Calculated properties

With PBEsol, we obtain for BaPtGe(0 0 1) surface [P2_13] (6.7 Å thick layer) an average DOS within approximately ±0.2 eV of the Fermi level of 0.544 states/eV per atom. Calculations on a neutral Pt-on-Al antisite (Pt_Al) (4-fold site) in ordered SrPt2Ga0.5Al1.5 [P-4m2] (30-site supercell) with PBEsol yield an average DOS within approximately ±0.4 eV of the Fermi level of 0.462 states/eV per atom. Calculations on TiNi4Al5 [P4/mmm] with MEAM (force field) (remark: doubtful: it relaxed to a cell whose proportions differ from the given one's by over 8%) yield an arithmetic mean of the Voigt and Reuss shear moduli of 78.65 GPa, a polycrystalline Young's modulus (Hill) of 201.7 GPa, a C11 of 211.1 GPa, a C12 of 103.0 GPa, a C13 of 136.9 GPa and a C33 of 223.9 GPa. With r2SCAN, we obtain for Y2ZrIr3(10-10) surface [P6_3/mmc] (14.6 Å thick layer) a surface energy γ of 1.85 J/m2. With HSE06+BSE, we obtain for Mg5SSe4 [I-4] a refractive index at 589 nm including excitonic effects of 2.367. Calculations on Mg2ZnSi(0 1 0) surface [Amm2] (5.8 Å thick layer) with PBEsol yield a surface energy γ of 0.99 J/m2. With vdW-DF2, we obtain for MgLaIrSi2(1 0 0) surface [I-4m2] (6.2 Å thick layer) an average DOS within approximately ±0.2 eV of the Fermi level of 0.619 states/eV per atom. Calculations on a neutral Ni vacancy (site 3 of 3) in Ru3PtNi3Ge4 [P3m1] (33-atom cell) with PBEsol yield an average DOS within approximately ±0.4 eV of the Fermi level of 0.745 states/eV per atom. Calculations on Sc4Sb2PS [Cmmm] with r2SCAN yield an average DOS within approximately ±0.4 eV of the Fermi level of 0.319 states/eV per atom, an arithmetic mean of the Voigt and Reuss shear moduli of 50.77 GPa, a polycrystalline Young's modulus (Hill) of 126.0 GPa, an enthalpy of mixing ΔH_mix from the Cmmm end members Sc4Sb3S and Sc4P3S of 86.26 meV per atom, a Voigt-Reuss-Hill Poisson ratio ν_VRH of 0.241 and a polycrystalline longitudinal elastic wave velocity vl of 5.713 km/s. Calculations on a neutral Zn vacancy (site 1 of 2) in MgZnO2 [C222] (24-atom cell) with LAK yield a net spin magnetisation per cell of 2 μB and a maximum atom-resolved spin moment of 0.427 μB. With r2SCAN-L, we obtain for antiperovskite Sc3InN [Pm-3m] an average DOS within approximately ±0.4 eV of the Fermi level of 0.482 states/eV per atom. Calculations on the (110) surface of Ti4MnRh3 [P4/mmm] (6.3 Å film) with r2SCAN+rVV10 yield an average DOS within approximately ±0.2 eV of the Fermi level of 0.871 states/eV per atom. Calculations on PdAuBi4(0 0 1) surface [P2_1/c] (10.2 Å thick layer) with PBEsol yield a work function Φ of 3.92 eV. With HSE06, we obtain for a Ga substitutional on Hg (Ga_Hg) (next to 4 Te) in ordered HgSe0.2Te0.8 [I-4] (1 out of 15) an energy of substitution of 0.18 eV. Calculations on La2Co2GeSi [P4mm] with HSE06 yield an average DOS within approximately ±0.4 eV of the Fermi level of 0.520 states/eV per atom, a degree of spin polarisation around EF of -10.28 % and a maximum atom-resolved spin moment of 0.922 μB. With r2SCAN, we obtain for GaAl3N3P [Pm] a cell length a of 5.326 Å, a b of 3.291 Å, a c-axis length of 5.803 Å, a ρ of 3.652 g cm⁻³, a nearest-neighbor distance averaged over all atoms of 1.952 Å and an average distance between P and its 4 nearest neighbours of 2.239 Å. Calculations on Ag substituting for Cu (site 1 of 2) in kesterite Cu2ZnGeS4 [I-4] (1 in 8) with r2SCAN yield a cell length a of 5.337 Å, a c-axis length of 10.60 Å, a doped-site bond distance d_avg, averaged over the 4 nearest neighbours of 2.471 Å and a ΔV/V (per-atom volumes) of 1.893 %. With PBEsol, we obtain for ordered In0.5Al0.5As0.125P0.625Sb0.25 [P1] (remark: doubtful: the gap is so narrow that the bands may be inverted) a reciprocal of the direction-averaged inverse hole effective mass of 0.170 m_e. With WC, we obtain for Nb8Sn [I4/mmm] an average DOS within approximately ±0.2 eV of the Fermi level of 1.142 states/eV per atom. Calculations on the neutral Si self-interstitial (Si_i) in Ca2TiPt3Si4 [P-4m2] (30-site supercell) with BEEF-vdW yield an average DOS within approximately ±0.4 eV of the Fermi level of 0.475 states/eV per atom. Calculations on a neutral Te vacancy (site 2 of 2) in Y8CuTe4Se3 [R-3m] (32-atom cell, from the pure elements) with r2SCAN yield a formation energy E_f of 3.85 eV. With HSE06, we obtain for Cu substituting for Sn in Sr2SnO4 [P42/ncm] (1 in 4) (remark: doubtful: the cells may differ in a second way, such as a distortion that only some of them made, so their differences needn't come from the stated change) a calculated widest band gap in the vicinity of the Fermi level of 1.599 eV and a calculated occupied-unoccupied gap of 1.072 eV. In the lab, undoped Sr2SnO4 (Cmce) shows an optical gap of 4.6 eV (roughly, at an unstated temperature, by optical absorption). With PBEsol, we obtain for a Ta substitutional on Zr (Ta_Zr) (site 3 of 3) in ordered Hf0.375Zr0.625N [R-3m] (1 out of 10) an energy of substitution of 1.78 eV. Calculations on SrMo15 [R-3m] (far configuration) with r2SCAN+D3(BJ)-ATM (remark: doubtful) yield a pair interaction energy E_int (negative values indicate attraction) of 0.185 eV. With r2SCAN, we obtain for ZrSn2Se6 [R-3] a calculated direct gap Eg,dir of 0.769 eV. Calculations on the neutral O interstitial (O_i) in ordered MgRh2Sn0.5Ge0.5 [P4/mmm] (vs. pure elements, 32 atoms/cell) with PBEsol yield a formation energy E_f of -0.40 eV. With LDA, we obtain for a (001) film of LaZn2In (about 8 Å thick (on the ordered crystal's own axes)) an average DOS within approximately ±0.2 eV of the Fermi level of 0.687 states/eV per atom. With MACE-MPA-0+D3(BJ) (machine-learned potential), we obtain for Ag2TeO3(0 0 1) surface [P2_1/c] (10.8 Å thick layer) a surface energy γ of 0.60 J/m2. With HSE06, we obtain for the (010) surface of Pb4SnS4Se [Cm] (4.2 Å film) a calculated Eg of 2.17 eV. With PBEsol, we obtain for LaMnGe [P4/nmm] an average DOS within approximately ±0.4 eV of the Fermi level of 0.916 states/eV per atom, a degree of spin polarisation around EF of -43.90 % and a maximum atom-resolved spin moment of 1.989 μB. As measured, it has an ordered moment of 3.58 μB (for Mn, 2 K, neutron powder diffraction). Calculations on TiCl2 [Fmm2] with HSE06+D3 yield a calculated direct gap Eg,dir of 1.632 eV. Calculations on a neutral Hf vacancy (V_Hf) (site 3 of 4) in ordered Hf0.75Ti0.25N [C2/m] (vs. pure elements, 48 atoms/cell) with HSE06 (remark: doubtful: it includes the strain energy of another functional's geometry) yield a formation energy E_f of 2.11 eV.